PBEsol+D3(BJ) run on Sn2S3Se [P3m1], +1% biaxial strain in the (0001) plane finished: energy relative to the unstrained cell = 1.801 meV/atom, mean in-plane stress, positive in tension = 1.450 GPa
PBE run on ordered AgCl₀.₅Br₀.₅ [P4/mmm, #123] finished: density = 6.338 g/cm³, mean distance to the nearest neighbour = 3.026 Å, lattice constant a = 3.519 Å, lattice constant c = 7.006 Å, mean distance from the Ag site to its 14 nearest neighbours = 3.245 Å
RPBE run on Au4In7Bi [Amm2], +0.8% biaxial strain in the (100) plane (remark: doubtful) finished: energy relative to the unstrained cell = 0.847 meV/atom
SevenNet-l3i5 (machine-learned potential) run on AuCu₂Co [F4̄3m, #216] finished: formation energy = 0.18 eV per atom
PBEsol run on Ge₅Si₉ [R3m, #160] finished: lattice constant a = 3.899 Å, lattice constant c = 66.77 Å, density = 3.491 g/cm³, mean distance to the nearest neighbour = 2.373 Å, shortest distance from Ge to its first shell of neighbours = 2.390 Å, longest distance from Ge to its first shell of neighbours = 2.449 Å
PBE run on LaLuTa₂O₈ [C2, #5], -1% (001) biaxial strain finished: volume = 12.9 Å³ per atom
GFN1-xTB (tight binding) run on Ga₆AlN₇ [C2/m, #12], -0.5% (100) biaxial strain (remark: doubtful: it relaxed to a cell whose proportions differ from the given one's by over 8%) finished: volume = 11.3 Å³ per atom
r2SCAN run on LiAg7 [Fm-3m] finished: bulk modulus = 92 GPa
HSE06@PBE run on ordered Sr₀.₅Ca₀.₅F₂ [R3̄m, #166] finished: calculated smallest direct gap = 9.345 eV
PBE run on cubic Ag₂O [Pn3̄m, #224] finished: lattice constant a = 4.810 Å, density = 6.915 g/cm³, mean distance to the nearest neighbour = 2.083 Å; vs observed: a = 4.73 Å (cuprite type), density 7.1 g/cm³ (293 to 298 K)
rev-vdW-DF2 run on ZrSn₂S₃Se₃ [P3m1, #156] finished: density = 4.993 g/cm³, mean distance to the nearest neighbour = 2.644 Å, lattice constant a = 3.750 Å, lattice constant c = 18.07 Å, mean distance from the Zr site to its 6 nearest neighbours = 2.639 Å
PBEsol run on MnFe4Ni5 [P2/m] finished: magnetic moment = 1.46 μB per atom
PBE+U run on BaAl₂SnO₆ [R32, #155] finished: electron effective mass = 0.18 electron masses
r2SCAN run on α-Li₃Sb finished: volume = 19.9 Å³ per atom; vs observed: volume 19.88 Å³/atom (diffraction)
WC run on orthorhombic LaTiO₃ [Pnma, #62], +0.75% (001) biaxial strain (remark: doubtful: the average over energy may be far from the value at the Fermi level itself, and can even change the other way) finished: density of states within about 0.4 eV of the Fermi level = 0.430 states/eV per atom
LDA run on Bi₂InSbS₆ [R3m, #160] finished: electron effective mass = 0.24 electron masses